Calculated properties

[GGA-PBEsol] rutile-type IrO2(100), film thickness 11.2 Å: surface energy = 2.3 J/m²
[MS1] SrZnSb2 in P4/nmm (remark: doubtful): density of states within about 0.4 eV of the Fermi level = 0.174 states/eV per atom
[GGA-PBEsol] Hf2ZrNi(110) in P4/mmm, film thickness 8.9 Å: surface energy = 1.8 J/m²
[r²SCAN] Ti4MoSi3 in Cmmm: density of states within about 0.4 eV of the Fermi level = 0.733 states/eV per atom
[r2SCAN+D3(BJ)] Hf4ZnN2 in P21/m, neutral N self-interstitial, supercell size: 28 atoms, reference: pure elements: defect formation energy = -1.7 eV
[HSE] delafossite CuGaO2: theoretical widest gap near the Fermi level = 2.427 eV, theoretical gap between filled and empty levels = 2.427 eV [expt.: band gap 2.55 eV (powder, optical absorption)]
[GGA-PBEsol] SnWMoS6, neutral S monovacancy (next to 1 Mo and 2 Sn) in a sheet, 27-atom simulation cell (remark: doubtful: the moment doesn't fit the electron count, so bands are partly filled on this k-mesh): net spin moment of the cell = 0.500 μB, largest spin moment on one atom = 0.232 μB
[LDA] In15Ga9Te12As2Se10 in Cm, far pair (remark: doubtful: it includes the strain energy of another functional's geometry): interaction energy of the pair (negative for attraction) = -0.157 eV
[AM05] Ni3C in P6322, neutral C-on-Ni antisite defect, 24-site supercell, μ_Ni at the Ni-rich limit (remark: doubtful: it includes the strain energy of another functional's geometry): defect formation energy = 3.2 eV
[HSE] Pt2NiCuAl6(11-20) in P3m1, film thickness 4.1 Å: work function = 4.7 eV
[r²SCAN] Mg3Ga in P-6m2, neutral Ga monovacancy, 48-atom simulation cell: density of states within about 0.4 eV of the Fermi level = 0.368 states/eV per atom
[LDA] Ir4CoAl5 in P4/mmm: net moment = 0.0 μB per atom
[HSE12s] Ti6GaSn2 in P31m: density of states within about 0.4 eV of the Fermi level = 0.647 states/eV per atom
[r2SCAN+D3(BJ)] Ba2HfOS3(010) in Immm, film thickness 7.5 Å: electron affinity = 2.5 eV
[r²SCAN] Zr3Co2Zn in P4/mmm, neutral interstitial N, supercell size: 24 atoms, reference: pure elements: defect formation energy = -3.1 eV
[PET-MAD-S 1.6 (machine-learned potential)] Sn5Se5S in C2/m: volume = 27 Å³ per atom